Calculated properties

[vdW-DF2] LaB6 in Pm-3m: unit cell dimension a = 4.195 Å; vs measured: a = 4.153 Å (cubic, CsCl type)
[B3LYP] Sr2YNbO6 in P21/c, #14: calculated VBM–CBM gap = 5.20 eV; vs measured: band gap = 3.9 eV (powder, diffuse reflectance)